DFT results

DFT-PBE predicts that B1 sodium hydride has a calculated lowest direct band-gap energy E_dir of 4.616 eV. HSE06@PBE predicts that gallium(III) arsenide (+2.4% uniaxial strain along [110], other dimensions held) has a calculated lowest direct band-gap energy E_dir of 0.822 eV. Measurements on unstrained GaAs (sphalerite, F-43m) find a band gap of 1.43 eV (at Γ). revPBE gives zinc-blende boron monoarsenide a calculated lowest direct band-gap energy E_dir of 3.291 eV. Experimentally, it has a smallest direct gap of 4.12 eV (zinc blende, 300 K, spectroscopic ellipsometry). PBE+D3(BJ) gives brucite MgH2O2 (space group P-3m1) (+2.4% shear strain between [11-20] and [1-100]) a calculated lowest direct band-gap energy E_dir of 4.441 eV.